First-principles data

BEEF-vdW gives Y₂CuAgC [P4/mmm] a volume of 19.3 Å³ per atom. r²SCAN+D3(BJ)-ATM gives SrCa3Te2S2 [Cmmm] a volume of 28.7 Å³ per atom. DFT (LDA) gives Ga2SiSe [I-42d] a volume of 22.6 Å³ per atom. r²SCAN+D3(BJ)-ATM predicts that ScCu₂InO₄ [P3̄m1] has a volume of 13.1 Å³ per atom. DFT-r2SCAN predicts that Ag2AlSn [P4/mmm] has a volume of 19.0 Å³ per atom. DFT-HSE06 predicts that VCrIr₃Mn₃ [P6̄m2] (+1% uniaxial strain along [11-20]) (remark: doubtful: the cell isn't fully relaxed) has a volume of 12.2 Å³ per atom. MACE-MPA-0 (machine-learned potential) predicts that Ti₃Mo₂ [R3̄m] (-1% biaxial strain in the (0001) plane) has a volume of 16.0 Å³ per atom. GFN1-xTB (tight binding) gives SiC (silicon carbide) [P6̄m2] (at 1 GPa) a volume of 15.2 Å³ per atom. Experimentally, SiC (R3m) at ambient pressure has a volume of 10.33 Å³/atom (diffraction). r²SCAN+rVV10 predicts that Mg₂CoZn₂Cu [C2/m] has a volume of 14.2 Å³ per atom. DFT-HSE06 predicts that CaZnGa₆ [P4/mmm] has a volume of 19.3 Å³ per atom. r²SCAN+rVV10+SOC gives NbF₄ (niobium tetrafluoride) [I4/mmm] (+1% uniaxial strain along [100]) a volume of 13.0 Å³ per atom. DFT (LDA) gives In2PbGeTe2 [Cm] (+1% biaxial strain in the (001) plane) a volume of 33.8 Å³ per atom. vdW-DF3-opt2 gives CsAuZnTe₂ [Cmme] a volume of 33.9 Å³ per atom. DFT-PBEsol gives RbMg₄SbBi₂ [P4/mmm] a volume of 31.3 Å³ per atom. DFT-PBEsol predicts that BaAl2O4 [Ama2] has a volume of 14.7 Å³ per atom. Experiment gives BaAl2O4 (P6322) a volume of 14.82 Å³/atom (diffraction). r²SCAN+rVV10 gives MgPb₂SnTeS₃ [Pm] a volume of 26.2 Å³ per atom. DFT-HSE06 gives Mn2PtGe [P4/mmm] a volume of 15.7 Å³ per atom. DFT-HSE06 gives CdZn₃Se₄ [P4̄3m] a volume of 24.5 Å³ per atom. DFT-r2SCAN predicts that BaIr2B2 [Fddd] has a volume of 16.1 Å³ per atom. r²SCAN+SOC predicts that BaZnBiBr [R3̄m] has a volume of 34.8 Å³ per atom. vdW-DF-cx predicts that Ti2Nb2C3 [I4/mmm] has a volume of 12.1 Å³ per atom. vdW-DF-cx gives Zn3STe2 [P-3m1] a volume of 20.7 Å³ per atom. vdW-DF3-opt1 gives CsCaLaBr₆ [P312] (remark: doubtful: it relaxed to a cell whose proportions differ from the given one's by over 8%) a volume of 40.1 Å³ per atom. MACE-MPA-0 (machine-learned potential) gives Au₃C [R3̄m] a volume of 19.1 Å³ per atom. DFT-r2SCAN predicts that Ga₄Al₃Sb₄As₃ [R3m] has a volume of 26.3 Å³ per atom. revTPSS gives Hf3SnO8 [P-43m] a volume of 11.1 Å³ per atom. r²SCAN+D3(BJ) gives Ga₂SeS [C2/m] a volume of 23.2 Å³ per atom. PET-OMat-S (machine-learned potential) gives Zr₈Co₂CuNi [P422] a volume of 18.6 Å³ per atom. DFT (LDA) predicts that CaMgBiH [P4/nmm] has a volume of 20.7 Å³ per atom. MACE-MPA-0 (machine-learned potential) predicts that KInRuH₆ [P312] has a volume of 13.0 Å³ per atom. DFT-r2SCAN predicts that MgCoNi₂C [P4/mmm] has a volume of 10.7 Å³ per atom. DFT-PBEsol predicts that ZrCoCuZn [F4̄3m] has a volume of 13.9 Å³ per atom.